Calculations on Ge2Ta2VZr (space group I4mm) with GGA-PBEsol yield a V/N of 17.1 Å³/atom.

With r²SCAN, we obtain for BaS2 (space group I4/mcm) a V/N of 27.7 Å³/atom. As measured, BaS2 (C2/c) has a volume of 29.04 Å³/atom (diffraction).

With GGA-PBEsol, we obtain for B5PAsSb3 (space group R3m) (-0.75% biaxial strain in the (10-10) plane) a V/N of 15.5 Å³/atom.

Calculations on ordered Ta2CSeTe0.5S0.5 (space group Cm) with rVV10 yield a V/N of 18.3 Å³/atom.

Calculations on Al9HfNbTa (space group Fmm2) with HSE06 yield a V/N of 16.2 Å³/atom.

Calculations on BeCaF4 (space group I4_1/a) with r²SCAN yield a V/N of 10.8 Å³/atom.

Calculations on beta1-Ni3Si (+2% uniaxial strain along [110]) with PET-OMAD-S (machine-learned potential) yield a V/N of 10.5 Å³/atom.

With LDA, we obtain for AgNi3Ru2 (space group P4/mmm) a V/N of 12.1 Å³/atom.

With LDA, we obtain for MgAg5 (space group P-62m) a V/N of 16.2 Å³/atom.

Calculations on Nb2TaC3 (space group Immm) with PET-MAD-S 1.6 (machine-learned potential) yield a V/N of 11.3 Å³/atom.

With OFR2, we obtain for N2YZr (space group P4/mmm) a V/N of 13.0 Å³/atom.

Calculations on AgMo3 (space group Pm-3n) with r²SCAN yield a V/N of 15.8 Å³/atom.

With HSE06, we obtain for LaCu2GeSi (space group I4mm) a V/N of 17.7 Å³/atom.

With SevenNet-0 (machine-learned potential), we obtain for CrMnTa2 (space group P4/mmm) a V/N of 14.5 Å³/atom.

With HSE06+D3(BJ), we obtain for O5V2 (space group P-1) a V/N of 12.8 Å³/atom. As measured, O5V2 (Pmmn) has a volume of 12.91 Å³/atom (diffraction).

With Hartree-Fock, we obtain for NbO4Sc (space group Pnc2) a V/N of 11.8 Å³/atom.